crystal; symmetry; system; expt.; theory; remark; result
monoclinic BiSbSeTe2; Cm; -1.5% (001) biaxial strain; -; r2SCAN meta-GGA; doubtful: the gap is so narrow that the bands may be crossed or inverted; calculated bandgap 0.13 eV
tetragonal La2Ti3AuSi4 (lanthanum titanium gold silicide); P-4m2; -; -; SevenNet-0 (machine-learned potential); -; ΔH_f -0.74 eV atom⁻¹
cubic Na2O (sodium oxide); Pn-3m; -; -; PET-OMat-S (machine-learned potential); -; "isotropic shear modulus μ (Hill approximation) 16.76 GPa; Hill Young's modulus E_H 41.41 GPa; elastic modulus C11 35.48 GPa; elastic modulus C12 21.33 GPa; elastic modulus C44 29.48 GPa; isotropic Poisson ratio (VRH) 0.235"
monoclinic BaPbZr2O6 (barium lead zirconium oxide); Pm; -; -; DFT-LDA; without LO-TO splitting; highest optical phonon frequency at Γ 788 cm^-1
tetragonal PbSnSTe; P4/mmm; -; -; DFT (PBE); -; K_0 44 GPa
trigonal GaAlBN3; P3m1; P = 3 GPa; -; LAK; -; directionally averaged hole effective mass (harmonic mean) 0.596 m₀
hexagonal CO2; P6222; -; -; DFT (PBEsol); -; average electron effective mass 1.17 m₀
cubic intermetallic TiMoCo2; Fm-3m; -; -; WC; -; "near-Fermi-level density of states (DOS, window half-width ≈ 0.2 eV) 0.806 states/eV per atom; average v_F 2.953 10⁵ m/s; spin polarization around the Fermi energy 37.17 %; largest single-site spin moment (m_max) 1.414 μB"
chalcopyrite CuInSe2; -; uniaxial strain ε = -2% along [001]; -; PBE+D3(BJ); -; "ΔE vs. the undeformed cell 0.886 meV atom⁻¹; uniaxial tensile stress (negative in compression) -0.639 GPa"
GaSb (gallium antimonide); -; -; band gap 0.68 eV (zinc-blende, direct); vdW-DF-cx; -; calculated bandgap 0.00 eV
trigonal ordered AlSe0.75S0.25; P3m1; +1.6% biaxial strain in (0001), no Poisson relaxation; -; LAK; -; calculated smallest valence-to-conduction band gap at the same k-point 2.875 eV
rhombohedral InAlO3 (indium aluminum oxide); R32; under uniaxial strain of +2.25% in the [0001] direction, other dimensions fixed; -; HSE06@PBE; -; calculated bandgap 4.04 eV
Sr2NbTiO6; P4/mmm; -1% biaxial strain in the (001) plane; -; PET-OMat-S (machine-learned potential); -; cell volume per atom 12.8 Å^3/atom
C14 TiMn2; -; -; volume 13.38 Å³/atom (diffraction); DFT-LDA; -; cell volume per atom 11.8 Å^3/atom
monoclinic ordered Ga0.8Al0.2N; Cm; -; -; PET-OMat-S+D3(BJ) (machine-learned potential); -; ΔH_f -0.80 eV atom⁻¹
MgZnO2; P3m1; -3% uniaxial strain along [0001], other dimensions held; -; DFT (PBE); -; "ΔE vs. the undeformed cell 6.148 meV atom⁻¹; uniaxial tensile stress (negative in compression) -4.970 GPa"